Simulation summary

Formula	Space group	System	experiment	Theory	Remark	Theoretical lowest direct band-gap energy E_dir [eV]
Pb2ZrSnO6	Amm2, No. 38	-1% (100) biaxial strain	-	r²SCAN	-	3.115
Rb2SnI6	Fm-3m, No. 225	+1.2% (001) biaxial strain	-	PBE+D3(BJ)	doubtful: the gap is so narrow that the bands may be crossed or inverted	0.137
InAlSb2	P-4m2, No. 115	-0.75% (001) biaxial strain	-	GW (G0W0 from PBE)	-	0.816
CsH2PO4	P21/m	-	-	HSE	-	7.190
Pb3GeS4	P4/mmm, No. 123	-	-	HSE	-	0.689
cubic diamond (C)	-	-	smallest direct gap = 7.3 eV (diamond, 298 K)	r²SCAN+SOC	-	5.883
MgHgI4	P-4m2, No. 115	-1.5% (001) biaxial strain	-	LDA	-	1.582
Ga3SeS2	C2/m, No. 12	-	-	LDA	-	0.992
BaPCl	Cc, No. 9	-2% (001) biaxial strain	-	HSE06@PBE	-	1.722
O	P3221, No. 154	-	-	HSE06@PBE	-	6.115
SnGe3Si2N8	Pm	-	-	LDA	-	2.320
defect chalcopyrite ZnGa2S4	I-4	-	-	GGA-PBE	-	2.415
cubic PbZrO3	-	-	-	LDA	-	2.341
GeSi4C5	R3m	-	-	SCAN	-	3.086
Ba2YTaO6	P4/mmm	-1% uniaxial strain along [110]	unstrained Ba2YTaO6 (Fm-3m): band gap = 4.6 eV (powder, diffuse reflectance)	HSE06@PBE	-	4.321
CdGaAlSe4	I-4, No. 82	-	-	HSE	-	2.838